## skutterudite BaPt$_{4}$Ge$_{12}$, spin polarization neglected
r²SCAN results
cell volume per atom: 19.5 Å^3/atom

## Nb$_{4}$MoO$_{13}$ [No. 6], interstitial He
r²SCAN results
E$_{bind}$ (single He interstitial): -0.08 eV
excess volume of the cell with one added He atom over the pristine cell: 0.7 Å³
change in total magnetization of the cell upon insertion of one He atom: 0.00 μB

## NbMo3Co4Si4 [C2]
r²SCAN results
net magnetization: 0.31 μ_B/atom

## MnFe4Si3 [Im-3m]
r²SCAN results
K$_{0}$: 268 GPa

## LaBi$_{3}$S$_{8}$ [No. 8], (010) slab
r2SCAN+rVV10 results
surface energy γ: 0.71 J/m²

## Na$_{2}$LiAl$_{13}$Te$_{20}$ [No. 1], (1$\bar{1}$0) slab
r²SCAN results
surface energy γ: 0.16 J/m²

## Cd3Sb2I6 [P-3m1]
G0W0 with spin-orbit coupling results
calculated electronic band gap: 1.65 eV

## Li$_{3}$In$_{17}$N$_{18}$ [No. 6], (010) slab
r²SCAN results
surface energy γ: 1.40 J/m²

## BaZnO2 [P3121]
HSE results
cell volume per atom: 16.8 Å^3/atom
observed: volume = 17.00 Å³/atom (diffraction)

## LaNi$_{2}$Ir$_{3}$ [No. 191]
GGA-PBEsol results
average vacancy-set energy: 2.28 eV

## LiThCu$_{4}$ [No. 186], (0001) slab
r²SCAN results
surface energy γ: 1.38 J/m²

## Ca$_{8}$Cr$_{7}$VO$_{32}$ [No. 23]
r2SCAN+U results
calculated electronic band gap: 0.28 eV